{"formula": "Zr₃Si", "sg": "P4₂/n", "xc": "DFT (PBEsol)", "ΔH_f [eV atom⁻¹]": -0.62, "experiment": "formation enthalpy = -52 kcal/mol (single crystal, 298.15 K)"}
{"formula": "TiCrI₆", "sg": "R3", "xc": "r2SCAN+rVV10", "remark": "doubtful: it includes the strain energy of another functional's geometry", "ΔH_f [eV atom⁻¹]": -1.08}
{"formula": "Si₂GeS₆", "sg": "C2", "xc": "DFT (PBEsol)", "ΔH_f [eV atom⁻¹]": -0.46}
{"formula": "caesium lead bromide", "sg": "I4/mcm", "xc": "PBE+D3", "remark": "doubtful: it includes the strain energy of another functional's geometry", "ΔH_f [eV atom⁻¹]": -1.68}
{"formula": "NbSe2", "sg": "P63/mmc", "xc": "DFT-LDA", "remark": "doubtful: it includes the strain energy of another functional's geometry", "ΔH_f [eV atom⁻¹]": -0.89}
{"formula": "YAl₅N₆", "sg": "C2/m", "xc": "DFT-LDA", "remark": "doubtful: it includes the strain energy of another functional's geometry", "ΔH_f [eV atom⁻¹]": -1.73}
{"formula": "TiPtSiGe", "sg": "Pmn2₁", "xc": "DFT (r2SCAN)", "remark": "doubtful: it includes the strain energy of another functional's geometry", "ΔH_f [eV atom⁻¹]": -0.58}
{"formula": "Pd₂CoCuIn₈", "sg": "P422", "xc": "DFT (PBEsol)", "ΔH_f [eV atom⁻¹]": -0.21}
{"formula": "ordered Sb₂Se₀.₅S₂.₅", "case": "2D form", "xc": "DFT-LDA", "ΔH_f [eV atom⁻¹]": -0.28}
{"formula": "AgCuNiSn", "sg": "F-43m", "xc": "DFT (PBE)", "ΔH_f [eV atom⁻¹]": 0.01}
{"formula": "Ag₂PdSn", "sg": "P3m1", "xc": "DFT (PBEsol)", "ΔH_f [eV atom⁻¹]": -0.05}
{"formula": "BiSb₃Se₂Te₄", "sg": "Cm", "case": "2D form, 1 layer", "xc": "PBE+D3(BJ)", "ΔH_f [eV atom⁻¹]": -0.14}
{"formula": "zincospiroffite (Zn₂Te₃O₈)", "xc": "MACE-MPA-0 (machine-learned potential)", "ΔH_f [eV atom⁻¹]": -1.36, "experiment": "formation enthalpy = -1722 kJ/mol (powder, 298.15 K, acid-solution calorimetry in 5 N HCl)"}
{"formula": "ordered PbSi₀.₂₅Ge₁.₇₅", "sg": "P3m1", "xc": "DFT (PBE)", "ΔH_f [eV atom⁻¹]": 0.26}
{"formula": "TiNb2N3", "sg": "Cmcm", "xc": "vdW-DF-C09", "remark": "doubtful: it includes the strain energy of another functional's geometry", "ΔH_f [eV atom⁻¹]": -1.79}
{"formula": "ordered Hg₀.₅Zn₀.₅S", "sg": "P3m1", "xc": "PET-OMat-S (machine-learned potential)", "ΔH_f [eV atom⁻¹]": -0.43}
{"formula": "ordered Sn₀.₇₅Ge₀.₂₅S₀.₂₅Se₁.₇₅", "sg": "Pm", "case": "2D form, 1 layer", "xc": "PBE+D3(BJ)", "ΔH_f [eV atom⁻¹]": -0.23}
{"formula": "ScIn₂Cu₃O₆", "sg": "C2/m", "xc": "DFT (r2SCAN)", "ΔH_f [eV atom⁻¹]": -1.73}
{"formula": "chalcopyrite CdSnP2", "sg": "I-42d", "xc": "DFT (PBEsol)", "ΔH_f [eV atom⁻¹]": -0.09, "experiment": "formation enthalpy = -89.8 kJ/mol, or -0.233 eV/atom"}
{"formula": "Ti₃IrSi₄", "sg": "Pm", "xc": "optB86b-vdW", "remark": "doubtful: it includes the strain energy of another functional's geometry", "ΔH_f [eV atom⁻¹]": -0.62}
{"formula": "YGaAl₂O₆", "sg": "R32", "xc": "MACE-MPA-0 (machine-learned potential)", "ΔH_f [eV atom⁻¹]": -2.89}
{"formula": "K₆ZnSe₄", "sg": "P6₃mc", "xc": "rSCAN", "remark": "doubtful: it includes the strain energy of another functional's geometry", "ΔH_f [eV atom⁻¹]": -1.25}
{"formula": "Cd₂ZnSeTe₂", "sg": "Imm2", "xc": "DFT (PBEsol)", "remark": "doubtful: it includes the strain energy of another functional's geometry", "ΔH_f [eV atom⁻¹]": -0.43}
{"formula": "Sn2GeC3Si4", "sg": "Cm", "xc": "MS2", "remark": "doubtful: it includes the strain energy of another functional's geometry", "ΔH_f [eV atom⁻¹]": 0.35}